{"formula": "PbTe", "sg": "P63/mmc", "case": "(010) surface, 11.6 Å film", "xc": "revTPSS", "electron affinity χ [eV]": 4.27, "experiment": "PbTe (cubic, Fm-3m): electron affinity = 4.6 eV (298 K)"}
{"formula": "orthorhombic ordered InP₀.₈As₀.₂ (100)", "sg": "Imm2", "case": "8.5 Å thick", "xc": "DFT-PBE", "electron affinity χ [eV]": 4.04}
{"formula": "HfO2", "case": "(101) film, about 9 Å thick", "xc": "DFT-PBEsol", "electron affinity χ [eV]": 2.61}
{"formula": "monoclinic Cl₆K₅Rb (010)", "sg": "C2/m", "case": "6.7 Å thick", "xc": "HSE06@PBE", "electron affinity χ [eV]": 1.35}
{"formula": "2H-tungsten disulfide", "sg": "P6₃/mmc", "case": "isolated sheet, N = 5 layers", "xc": "rev-vdW-DF2", "electron affinity χ [eV]": 4.29, "experiment": "WS2 (R3m): electron affinity = 3.62 eV (film, 1 layer, inverse photoemission with UPS)"}
{"formula": "S₂Sc₂Se", "case": "isolated sheet", "xc": "HSE03", "electron affinity χ [eV]": 4.85}
{"formula": "Bi2Te3", "sg": "R-3m", "case": "sheet, 2 layers", "xc": "PBE+D3(BJ)", "electron affinity χ [eV]": 4.42, "experiment": "Bi2Te3 (R-3m): electron affinity = 5.2 eV"}
{"formula": "GeSiO4", "sg": "Cmmm", "case": "(100) surface, 9.2 Å film", "xc": "HSE06@PBE", "electron affinity χ [eV]": 4.98}
{"formula": "wurtzite cadmium sulphide (112̄0)", "sg": "P6₃mc", "case": "4.2 Å thick", "xc": "HSE06@PBE", "electron affinity χ [eV]": 3.62, "experiment": "CdS (P63mc): electron affinity = 4.8 eV (single crystal, photoemission)"}
{"formula": "CdP4", "sg": "P21/c", "case": "(010) surface, 5.1 Å film", "xc": "revPBE+D3(BJ)", "remark": "doubtful: the cells may differ in a second way, such as a distortion that only some of them made, so their differences needn't come from the stated change", "electron affinity χ [eV]": 4.81}
{"formula": "2H epsilon-gallium selenide", "case": "isolated sheet, N = 4 layers", "xc": "PBE+D3(BJ)", "electron affinity χ [eV]": 4.07, "experiment": "GaSe (phase not stated): electron affinity = 3.35 eV"}
{"formula": "galena (lead(II) sulfide)", "case": "(001) slab, 15.0 Å thick", "xc": "DFT-PBEsol", "electron affinity χ [eV]": 3.69, "experiment": "PbS (Fm-3m): electron affinity = 4.6 eV (300 K)"}
{"formula": "rhombohedral ordered K₂Se₀.₅Te₀.₅ (112̄0)", "sg": "R3̄m", "case": "8.3 Å thick", "xc": "HSE06@PBE", "electron affinity χ [eV]": 1.91}
{"formula": "rhombohedral Cs₂O (caesium oxide)", "sg": "R3̄m", "case": "(112̄0) slab, 6.4 Å thick", "xc": "DFT-PBE", "electron affinity χ [eV]": 1.62, "experiment": "Cs2O (R-3m): electron affinity = 0.6 eV"}
{"formula": "ordered SnS₁.₅Se₀.₅", "case": "isolated sheet", "xc": "DFT-r2SCAN", "electron affinity χ [eV]": 5.22}
{"formula": "hexagonal STeW", "sg": "P6₃mc", "case": "isolated sheet, N = 2 layers", "xc": "DFT (LDA)", "remark": "doubtful", "electron affinity χ [eV]": 3.33}
{"formula": "trigonal Cd₂MgO₃ (112̄0)", "sg": "P3m1", "case": "3.4 Å thick", "xc": "DFT-PBEsol", "electron affinity χ [eV]": 3.92}
{"formula": "In₆SSe₂Te₃", "case": "isolated sheet", "xc": "WC", "remark": "doubtful", "electron affinity χ [eV]": 4.09}
{"formula": "c-silicon (001)", "case": "21.7 Å film with H-terminated surfaces", "xc": "DFT-PBEsol", "electron affinity χ [eV]": 4.08}
{"formula": "alpha-LiNOSi (100)", "case": "10.4 Å thick", "xc": "WC", "electron affinity χ [eV]": 2.43}
{"formula": "monoclinic SSeSn", "sg": "C2/m", "case": "isolated sheet, thickness 1 layer", "xc": "DFT (LDA)", "electron affinity χ [eV]": 5.49}
{"formula": "zinc-blende InP", "sg": "F-43m", "case": "(110) surface, 12.6 Å film", "xc": "DFT-PBE", "electron affinity χ [eV]": 4.18, "experiment": "electron affinity = 4.4 eV ((110) face, derived from the photoelectric threshold)"}
{"formula": "2H-silicon carbide (101̄0)", "sg": "P6₃mc", "case": "8.0 Å film with H-terminated surfaces", "xc": "DFT-PBE", "electron affinity χ [eV]": 2.04}
{"formula": "rhombohedral ordered Sn₀.₂₅Si₀.₂₅Ge₀.₅ (112̄0)", "sg": "R3m", "case": "8.2 Å film with H-terminated surfaces", "xc": "PBE+D3(BJ)", "electron affinity χ [eV]": 3.31}
{"formula": "β-AsLiSe₂ (010)", "case": "5.4 Å thick", "xc": "HSE06+D3(BJ)", "electron affinity χ [eV]": 4.11}
{"formula": "hexagonal La2O2S", "sg": "P-3m1", "case": "(11-20) surface, 4.1 Å film", "xc": "optB86b-vdW", "electron affinity χ [eV]": 2.15}
{"formula": "sphalerite-type cadmium selenide (110)", "case": "8.8 Å thick", "xc": "WC", "electron affinity χ [eV]": 4.44, "experiment": "CdSe (wurtzite, P63mc): electron affinity = 4.95 eV (300 K)"}
{"formula": "α-quartz silica (0001)", "case": "5.5 Å thick", "xc": "DFT-PBEsol", "electron affinity χ [eV]": 4.77, "experiment": "SiO2 (amorphous): electron affinity = 0.9 eV (298 K)"}
{"formula": "orthorhombic Ta₂O₅ (tantala)", "sg": "Cmmm", "case": "(110) slab, 3.7 Å thick", "xc": "HSE06@PBE", "electron affinity χ [eV]": 3.34, "experiment": "Ta2O5 (phase not stated): electron affinity = 3.3 eV"}
{"formula": "rhombohedral AlAsGaN (112̄0)", "sg": "R3m", "case": "7.1 Å thick", "xc": "DFT-PBEsol", "electron affinity χ [eV]": 4.57}
{"formula": "hexagonal diamond tin (0001)", "sg": "P6₃/mmc", "case": "3.8 Å film with H-terminated surfaces", "xc": "DFT-PBEsol", "electron affinity χ [eV]": 4.21}
{"formula": "As2Se3", "case": "neutral As vacancy in a sheet, 30-atom cell", "xc": "DFT-PBEsol", "remark": "doubtful", "electron affinity χ [eV]": 4.67}